Computed values

At the SevenNet-l3i5 (machine-learned potential) level, TiMn2P2 in I4/mmm (remark: doubtful: it relaxed to a cell whose proportions differ from the given one's by over 8%; without LO-TO splitting) shows a top optical phonon of 510 cm-1. According to PBEsol, Ti3Ta3Si4 in Amm2 has a density of states within about 0.2 eV of the Fermi level of 0.344 states/eV per atom. At the LDA level, ζ-Mn2N shows a net moment of 1.46 μB/atom. At the SevenNet-l3i5 (machine-learned potential) level, Zr5W3 in P4/mmm, No. 123 (remark: doubtful: it relaxed to a cell whose proportions differ from the given one's by over 8%) shows an elastic constant C44 of 40.83 GPa, a Poisson's ratio (Hill average) of 0.411, a longitudinal speed of sound in a polycrystal of 3.801 km/s, a transverse speed of sound in a polycrystal of 1.479 km/s and an elastic Debye temperature of 182.9 K. At the r2SCAN+D3(BJ) level, In2SSeTe in Pm shows a volume of 28.7 Å³/atom. According to r2SCAN+rVV10, TaNb2Cr2N5 in Imm2, No. 44 (under 15 GPa) has a net moment of 0.49 μB/atom. According to r2SCAN+D3(BJ), In4Se5S3 in Cm (Cm order with 40% unlike pairs) has an energy of formation of -0.56 eV/atom. At the rMS-RPBEl level, CuV2O6 in P-1, No. 2 (-2.4% biaxial strain parallel to (001), zero out-of-plane strain) shows a largest spin moment on one atom of 0.642 μB. Experimentally, CuV2O6 (P-1) has an ordered moment of 0.72 μB (for Cu, assuming one of two possible magnetic structures, extrapolated to 0 K, by neutron diffraction, on a powder). At the r2SCAN+rVV10 level, HfMoS2Te2 in P-6m2, No. 187 shows an elastic constant C44 of 9.92 GPa and a Poisson's ratio (Hill average) of 0.260. According to PBEsol+DMFT, CrB-type MnB (+2% equibiaxial strain in (001)) has a largest lasting moment of a d shell in the paramagnet of 1.157 μB, a largest instantaneous moment of a d shell of 2.201 μB and a mass enhancement of the quasiparticles of 2.768. At the PET-OMat-S (machine-learned potential) level, Pb3MgSnSe5 in R-3m, No. 166 (R-3m-ordered, unlike-pair fraction 33%) shows a volume of 27.8 Å³/atom. At the HSE06 level, Cd4Hg3S6Se in R3m, No. 160 shows a calculated band gap of 0.94 eV. At the r2SCAN level, Ba4WSnO8 in P4/mmm, No. 123 shows a reflectance at 589 nm of 6.352 %, a refractive index at 589 nm of 1.649, an extinction coefficient at 589 nm of 0.163, a refractive index at 193 nm of 2.275 and an extinction coefficient at 193 nm of 0.574. According to PBEsol, Hg2Zn3Se4Te in R3m (at 6 GPa) has a calculated band gap of 0.00 eV. At the MACE-MPA-0 (machine-learned potential) level, Ta6W5Nb in Immm, No. 71 shows a lowest optical phonon at the zone centre (negative if imaginary) of 108.6 cm⁻¹. At the SevenNet-l3i5+D3(BJ) (machine-learned potential) level, Sc2CI2 in R-3m (started as C2/m) shows a lowest optical phonon at the zone centre (negative if imaginary) of 61.47 cm⁻¹. At the r2SCAN level, RuAl3 in P63/mmc, No. 194 (+1% equibiaxial strain in (11-20)) shows a strain normal to the (11-20) plane of -0.623 %. At the HSE06@PBE level, KNaTa2O6 in Amm2 (+4.5% biaxial strain in the (001) plane, other dimensions held) shows a calculated smallest direct gap of 4.160 eV. At the PET-OMat-S (machine-learned potential) level, Hg7S5SeTe in R3m, No. 160 shows a bulk modulus of 44 GPa. According to PBEsol, Ag2SnSTe2 in P3m1, No. 156 has a density of states within about 0.2 eV of the Fermi level of 0.626 states/eV per atom. At the PBEsol level, Sc2Ni4SiGeC2 in Amm2, No. 38 shows an energy of formation of -0.48 eV/atom. According to vdW-DF-cx, InGa3SbAs3 in P1, No. 1 (at the lattice parameters of InAl3SbAs3) has a calculated band gap of 0.00 eV. According to LAK, CaCu2O3 in Pmmn (+3% uniaxial strain along [100]) has a density of states within about 0.4 eV of the Fermi level of 0.286 states/eV per atom. According to r2SCAN, LuS2 in P21/c, No. 14 (remark: doubtful: it includes the strain energy of another functional's geometry) has an energy of formation of -1.87 eV/atom.